We ran CHGNet 0.3.0 (machine-learned potential) on antifluorite beryllium carbide (under uniaxial strain of -1.5% in the [110] direction) and found that its elastic strain energy is 0.138 meV/atom and its σ_uniaxial (tensile > 0) is -0.453 GPa.
When Pd4GeSi (#187) (under 2.5 GPa) is calculated with WC, the near-Fermi-level density of states (DOS, window half-width ≈ 0.2 eV) is 0.461 states/eV per atom.
When Cs2Sn2Br3I3 (#65) (under uniaxial strain of -1% in the [100] direction) is calculated with SevenNet-l3i5+D3(BJ) (machine-learned potential), the elastic strain energy is 0.540 meV/atom and the σ_uniaxial (tensile > 0) is -0.416 GPa.
We ran PBE+D3(BJ) on BiAlO3 (R3m) (+1.5% biaxial strain in the (0001) plane) and found that its mean atomic volume is 11.5 A^3/atom.
We ran PBEsol on a free-standing 2D crystal of Sb2O2ClBr (+4.8% in-plane uniaxial strain perpendicular to the shortest lattice vector, other dimensions fixed) and found that its computed direct band gap is 1.760 eV.
When NaSbCl2I2 (P3m1) (at 3 GPa) is calculated with PBE+D3(BJ), the calculated density is 4.841 g/cm3, the average distance from each atom to its closest neighbor is 2.876 Å and the mean bond length between the Na site and its 6 nearest neighbours is 3.076 Å.
When Sr5Cr2BiO10 (#139) is calculated with PBE+U, the largest local spin magnetic moment μ_spin is 2.520 Bohr magnetons.
When PtHgSi (#216) is calculated with r2SCAN, the mean atomic volume is 19.5 A^3/atom.
We ran PBEsol on galena (lead sulfide) (remark: without LO-TO splitting) and found that its highest-frequency Γ mode without LO–TO splitting is 74 cm^-1. When it is measured, the highest zone-centre phonon is 65.04 cm⁻¹ (300 K, zone-centre TO phonon).
We ran PBE+D3(BJ)-ATM+SOC on HfZrTaN3 (#156) and found that its computed band gap is 0.00 eV.
We ran PET-OMat-S (machine-learned potential) on YIn3Si2 (#191) and found that its mean atomic volume is 24.2 A^3/atom.
When SnGe6SeTe6 (#8) (under uniaxial strain of +3% in the [100] direction) is calculated with PBE, the unit-cell edge length a is 7.919 Å, the unit-cell parameter b is 4.224 Å, the unit-cell parameter c is 24.39 Å, the calculated density is 5.761 g/cm3, the average distance from each atom to its closest neighbor is 2.809 Å and the minimum distance from Te to its nearest neighbors is 2.822 Å.